First-principles data

CuHf4Zr (P4/mmm) was studied in LDA, where its formation energy equals -0.05 eV/atom.

Within HSE06, LaO2 (C2/m) (remark: doubtful: it includes the strain energy of another functional's geometry) is found to have a formation energy of -3.06 eV/atom.

GaNb2 (P-62m) was studied in r²SCAN, where its formation energy equals -0.27 eV/atom.

Within r²SCAN, cubic S2Ti is found to have a formation energy of -1.50 eV/atom. As measured, S2Ti (P-3m1) has a formation enthalpy of -407 kJ/mol (powder, thermochemical tables of Kubaschewski et al.).

CGe2Pb2Sn (I-4m2) was studied in HSE06, where its formation energy equals 0.74 eV/atom.

Within rSCAN, As2GeKRb (Ima2) (remark: doubtful: it includes the strain energy of another functional's geometry) is found to have a formation energy of -0.50 eV/atom.

LaZn3 (Pmmn) was studied in PBEsol, where its formation energy equals -0.29 eV/atom.

Within HSE06, Mg2O4Ti (Imma) is found to have a formation energy of -3.00 eV/atom. In the lab, Mg2O4Ti (Fd-3m) shows a formation enthalpy of -2164 kJ/mol, or -3.2046 eV/atom (298 K).

Within OFR2, AlAsBSb (R3m) is found to have a formation energy of 0.27 eV/atom.

Ca2FeO3 (P-3m1) was studied in optB88-vdW (remark: doubtful: it includes the strain energy of another functional's geometry), where its formation energy equals -2.55 eV/atom.

Within vdW-DF-cx, Ba2O8Sn3 (C2/m) is found to have a formation energy of -2.29 eV/atom.

AuCoFe3Ti (R3m) was studied in TM (remark: doubtful: it includes the strain energy of another functional's geometry), where its formation energy equals -0.13 eV/atom.